Mo6PtAg [Pm-3, no. 200]
functional: HSE03
density of states within about 0.2 eV of the Fermi level: 0.655 states/eV per atom

Cu7Ge [Fm-3m], +0.75% shear strain between [110] and [001]
functional: BEEF-vdW
density of states within about 0.2 eV of the Fermi level: 0.268 states/eV per atom
energy relative to the unstrained cell: 0.163 meV/atom
shear stress: 0.549 GPa

TaNi2Al [Fm-3m]
functional: LDA
density of states within about 0.2 eV of the Fermi level: 0.584 states/eV per atom
mean Fermi velocity: 3.520 10⁵ m/s

Mg5PdIn [P4/mmm, no. 123]
functional: HISS
density of states within about 0.2 eV of the Fermi level: 0.282 states/eV per atom
shear modulus (Hill average): 31.15 GPa
Young's modulus (Hill average): 77.53 GPa
elastic constant C11: 93.56 GPa
elastic constant C12: 22.13 GPa
elastic constant C13: 37.14 GPa

β-tellurium trioxide, under biaxial strain of -4.5% in the (11-20) plane
functional: r²SCAN
lattice constant a: 4.799 Å
lattice constant c: 12.49 Å
density: 6.817 g/cm³
mean distance to the nearest neighbour: 1.887 Å
shortest distance from O to its first shell of neighbours: 1.875 Å
longest distance from O to its first shell of neighbours: 1.915 Å
experimental value: unstrained TeO3 (R-3c): a = 4.9, c = 13.02 Å (powder X-ray diffraction), density = 5.08 g/cm³ (288 to 298 K)

indium antimonate [P21/c, no. 14]
functional: GAM
remark: doubtful: it includes the strain energy of another functional's geometry
formation energy: -1.38 eV per atom

HfIrSn [F-43m, no. 216]
functional: vdW-DF2
density of states within about 0.2 eV of the Fermi level: 1.441 states/eV per atom
mean Fermi velocity: 2.382 10⁵ m/s

LiTiRuP [F-43m, no. 216]
functional: r²SCAN
formation energy: -0.75 eV per atom

ordered Ba0.75Sr0.25O [Pm-3m, no. 221]
functional: AM05
remark: doubtful: it includes the strain energy of another functional's geometry
energy of mixing from BaO and SrO in the Fm-3m structure: 29.31 meV/atom

Si3CGe2 [I-4m2, no. 119], -2.4% [110] uniaxial strain
functional: GGA-PBEsol
volume: 16.8 Å³ per atom

Pt2AuAl [P4/mmm, no. 123], in the unit cell of Pt2CuAl
functional: r²SCAN
remark: without LO-TO splitting
highest zone-center phonon frequency: 261 cm⁻¹

BaCa [Cmmm]
functional: SG4
volume: 49.4 Å³ per atom

Li2BeSnSe4 [I-4, no. 82]
functional: GGA-PBEsol
theoretical smallest direct gap: 1.834 eV

ordered W0.5Mo0.5 [Cmme, no. 67]
functional: rSCAN
density of states within about 0.2 eV of the Fermi level: 0.502 states/eV per atom
mean Fermi velocity: 7.632 10⁵ m/s

BaMg2O3 [Immm, no. 71], P = 2 GPa
functional: DSH
theoretical band gap: 6.17 eV

La2GaSn [Amm2, no. 38]
functional: PBEsol+SOC
theoretical band gap: 0.00 eV

YBr2Cl [P1, no. 1]
functional: HLE17
remark: doubtful
mean electron effective mass: 3.31 electron masses

ordered Sn0.125Si0.875 [Cm, no. 8], +1.6% (001) biaxial strain, out-of-plane dimension fixed
functional: GGA-PBEsol
remark: without LO-TO splitting
highest zone-center phonon frequency: 481 cm⁻¹

MnFeCo2Ni6 [Pm]
functional: AM05
remark: doubtful: it includes the strain energy of another functional's geometry
energy of mixing from FeCoNi3 and MnCoNi3 in the R3m structure: -5.391 meV/atom

ordered Mg0.25Cd0.75S [Pmm2, no. 25]
functional: r2SCAN+SOC
volume: 24.6 Å³ per atom

KRbLaYTe4 [P2/m], +0.8% biaxial strain in the (001) plane
functional: r²SCAN
remark: without LO-TO splitting
highest zone-center phonon frequency: 161 cm⁻¹

Y2Sc2InN5 [R3m]
functional: PET-OMat-S (machine-learned potential)
volume: 13.1 Å³ per atom

Mo6RhAg [Pm-3]
functional: r2SCAN+D3(BJ)-ATM
formation energy: 0.23 eV per atom

Au3TlTiS4 [P-43m, no. 215]
functional: vdW-DF-cx
hole mass (harmonic mean over directions): 0.457 m_e